BLYP gives Li2FrAs [Pmmn] a shear modulus (Hill average) of 8.19 GPa, a Young's modulus (Hill average) of 20.80 GPa, a Poisson's ratio (Hill average) of 0.271, a longitudinal speed of sound in a polycrystal of 2.465 km/s and a transverse speed of sound in a polycrystal of 1.382 km/s.

MACE-MPA-0 (machine-learned potential) gives Bi4GaAl3S8 [P-1] a shear modulus (Hill average) of 25.34 GPa, a Young's modulus (Hill average) of 68.48 GPa, a highest zone-centre vibration of the computed cell of 365.5 cm⁻¹, an energy of mixing from AlBiS2 and GaBiS2 in the C2/c structure of -1.937 meV/atom, a Poisson's ratio (Hill average) of 0.351 and a longitudinal speed of sound in a polycrystal of 4.407 km/s.

r²SCAN predicts that copper aluminum telluride [P3m1] has a shear modulus (Hill average) of 21.99 GPa, a Young's modulus (Hill average) of 57.82 GPa, an elastic constant C11 of 83.79 GPa, an elastic constant C12 of 43.70 GPa, an elastic constant C13 of 26.05 GPa and an elastic constant C33 of 109.3 GPa.

r²SCAN predicts that Ga2AgLiS4 [I-4] has a shear modulus (Hill average) of 23.10 GPa, a Young's modulus (Hill average) of 61.03 GPa, an elastic constant C11 of 78.25 GPa, an elastic constant C12 of 43.01 GPa, an elastic constant C13 of 48.98 GPa and an elastic constant C33 of 72.65 GPa.

SevenNet-0 (machine-learned potential) predicts that MgCa4Te5 [Immm] has a shear modulus (Hill average) of 20.49 GPa, a Young's modulus (Hill average) of 52.53 GPa, a highest zone-centre vibration of the computed cell of 207.2 cm⁻¹, a Poisson's ratio (Hill average) of 0.282, a longitudinal speed of sound in a polycrystal of 3.954 km/s and a transverse speed of sound in a polycrystal of 2.180 km/s.

PBEsol predicts that Ag2Ga4As2SeS3 [C2] has a shear modulus (Hill average) of 26.18 GPa, a Young's modulus (Hill average) of 69.48 GPa, a highest zone-centre vibration of the computed cell of 328.7 cm⁻¹, an energy of mixing from AgGa2AsSe2 and AgGa2AsS2 in the I-4m2 structure of -0.486 meV/atom, a Poisson's ratio (Hill average) of 0.327 and a longitudinal speed of sound in a polycrystal of 4.460 km/s.

PET-OMat-S (machine-learned potential) gives V8Pt [I4/mmm] a shear modulus (Hill average) of 56.18 GPa, a Young's modulus (Hill average) of 153.4 GPa, an elastic constant C11 of 291.3 GPa, an elastic constant C12 of 133.1 GPa, an elastic constant C13 of 151.2 GPa and an elastic constant C33 of 260.4 GPa.

PET-OMat-S (machine-learned potential) gives tetragonal strontium molybdate(VI) a shear modulus (Hill average) of 29.99 GPa, a Young's modulus (Hill average) of 77.63 GPa, an elastic constant C11 of 106.1 GPa, an elastic constant C12 of 50.93 GPa, an elastic constant C13 of 40.51 GPa and an elastic constant C33 of 93.11 GPa. As measured, it has a shear modulus of 33.4 GPa (Hill average from single-crystal elastic constants, ultrasonic pulse), a Young's modulus of 87 GPa, a C11 of 115.46 GPa (single crystal), a C12 of 62 GPa (ultrasound velocities), a C13 of 48 GPa (tetragonal, single crystal, 298 K) and a C33 of 104.2 GPa (tetragonal).

PET-OMAD-S (machine-learned potential) gives Mg2Ir3Zn6 [C2/m] a shear modulus (Hill average) of 37.09 GPa, a Young's modulus (Hill average) of 102.3 GPa, a Poisson's ratio (Hill average) of 0.379, a longitudinal speed of sound in a polycrystal of 4.180 km/s, a transverse speed of sound in a polycrystal of 1.842 km/s and an elastic Debye temperature of 256.6 K.

HSE06 predicts that MgBeSnPbP4 [I-4] has a shear modulus (Hill average) of 37.57 GPa, a Young's modulus (Hill average) of 95.13 GPa, an elastic constant C11 of 97.10 GPa, an elastic constant C12 of 51.84 GPa, an elastic constant C13 of 50.14 GPa and an elastic constant C33 of 112.1 GPa.

MACE-MPA-0 (machine-learned potential) gives TiNb2Ga2 [P4/mbm] a shear modulus (Hill average) of 87.54 GPa, a Young's modulus (Hill average) of 222.3 GPa, an elastic constant C11 of 262.1 GPa, an elastic constant C12 of 87.54 GPa, an elastic constant C13 of 129.4 GPa and an elastic constant C33 of 230.0 GPa.

PET-OMAD-S (machine-learned potential) gives Pt3RhLa2Si4 [P-4m2] a shear modulus (Hill average) of 50.79 GPa, a Young's modulus (Hill average) of 136.4 GPa, an elastic constant C11 of 203.8 GPa, an elastic constant C12 of 108.5 GPa, an elastic constant C13 of 117.4 GPa and an elastic constant C33 of 212.2 GPa.

PET-MAD-S 1.6 (machine-learned potential) gives Cs3H2F [I4/mmm] a shear modulus (Hill average) of 8.49 GPa, a Young's modulus (Hill average) of 20.74 GPa, an elastic constant C11 of 24.34 GPa, an elastic constant C12 of 10.49 GPa, an elastic constant C13 of 2.06 GPa and an elastic constant C33 of 33.63 GPa.

PET-OMat-S (machine-learned potential) predicts that Ir5Nb3 [Amm2] has a shear modulus (Hill average) of 116.0 GPa, a Young's modulus (Hill average) of 302.7 GPa, a highest zone-centre vibration of the computed cell of 258.7 cm⁻¹, a Poisson's ratio (Hill average) of 0.305, a longitudinal speed of sound in a polycrystal of 5.021 km/s and a transverse speed of sound in a polycrystal of 2.660 km/s.

SevenNet-l3i5+D3(BJ) (machine-learned potential) predicts that IrBiS [Pca21] has a shear modulus (Hill average) of 49.19 GPa, a Young's modulus (Hill average) of 131.4 GPa, a Poisson's ratio (Hill average) of 0.335, a longitudinal speed of sound in a polycrystal of 3.995 km/s, a transverse speed of sound in a polycrystal of 1.989 km/s and an elastic Debye temperature of 247.8 K.

MACE-MPA-0+D3(BJ) (machine-learned potential) gives Cd3LiRbO4 [Cm] a shear modulus (Hill average) of 25.04 GPa, a Young's modulus (Hill average) of 66.65 GPa, a Poisson's ratio (Hill average) of 0.331, a longitudinal speed of sound in a polycrystal of 4.151 km/s, a transverse speed of sound in a polycrystal of 2.087 km/s and an elastic Debye temperature of 277.4 K.

PET-OMat-S (machine-learned potential) predicts that Ti2AgAl3 [Cmmm] has a shear modulus (Hill average) of 57.90 GPa, a Young's modulus (Hill average) of 146.4 GPa, a Poisson's ratio (Hill average) of 0.265, a longitudinal speed of sound in a polycrystal of 6.120 km/s, a transverse speed of sound in a polycrystal of 3.463 km/s and an elastic Debye temperature of 452.1 K.

MACE-MPA-0 (machine-learned potential) gives Bi3Ca3As2PSeS2 [P1] a shear modulus (Hill average) of 28.77 GPa, a Young's modulus (Hill average) of 72.10 GPa, a highest zone-centre vibration of the computed cell of 227.0 cm⁻¹, an energy of mixing from Ca3Bi3As2PS3 and Ca3Bi3As2PSe3 in the Cm structure of -0.999 meV/atom, a Poisson's ratio (Hill average) of 0.253 and a longitudinal speed of sound in a polycrystal of 3.942 km/s.

MACE-MPA-0 (machine-learned potential) predicts that Cu2Sr3BaO6 [C2] has a shear modulus (Hill average) of 50.74 GPa, a Young's modulus (Hill average) of 128.8 GPa, a highest zone-centre vibration of the computed cell of 472.3 cm⁻¹, an energy of mixing from Ba2CuO3 and Sr2CuO3 in the Immm structure of 18.82 meV/atom, a Poisson's ratio (Hill average) of 0.270 and a longitudinal speed of sound in a polycrystal of 5.397 km/s.

PET-OMat-S (machine-learned potential) predicts that W3Ta2NbPt6 [C2/m] has a shear modulus (Hill average) of 126.8 GPa, a Young's modulus (Hill average) of 326.4 GPa, a highest zone-centre vibration of the computed cell of 219.5 cm⁻¹, an energy of mixing from WNbPt2 and WTaPt2 in the Cmmm structure of -1.080 meV/atom, a Poisson's ratio (Hill average) of 0.287 and a longitudinal speed of sound in a polycrystal of 4.747 km/s.

PBEsol+SOC gives Al3Pt3ZrHf2 [Amm2] a shear modulus (Hill average) of 49.19 GPa, a Young's modulus (Hill average) of 134.8 GPa, a highest zone-centre vibration of the computed cell of 354.2 cm⁻¹, a Poisson's ratio (Hill average) of 0.370, a longitudinal speed of sound in a polycrystal of 4.465 km/s and a transverse speed of sound in a polycrystal of 2.029 km/s.

SevenNet-l3i5 (machine-learned potential) predicts that CuZnGa2In2O8 [Pm] has a shear modulus (Hill average) of 44.56 GPa, a Young's modulus (Hill average) of 121.2 GPa, a highest zone-centre vibration of the computed cell of 600.9 cm⁻¹, an energy of mixing from InGaZnO4 and InGaCuO4 in the R3m structure of 11.81 meV/atom, a Poisson's ratio (Hill average) of 0.361 and a longitudinal speed of sound in a polycrystal of 5.772 km/s.

MACE-MPA-0+D3(BJ) (machine-learned potential) predicts that Bi3SbSe4Cl4 [Cm] has a shear modulus (Hill average) of 7.84 GPa, a Young's modulus (Hill average) of 20.43 GPa, a highest zone-centre vibration of the computed cell of 197.7 cm⁻¹, an energy of mixing from SbSeCl and BiSeCl in the P21/m structure of 0.994 meV/atom and a Poisson's ratio (Hill average) of 0.303.

rVV10 gives CuAsF5 [C2/c] (remark: not the ground state) a shear modulus (Hill average) of 14.69 GPa, a Young's modulus (Hill average) of 37.51 GPa, a largest spin moment on one atom of 0.730 μB and a Poisson's ratio (Hill average) of 0.277.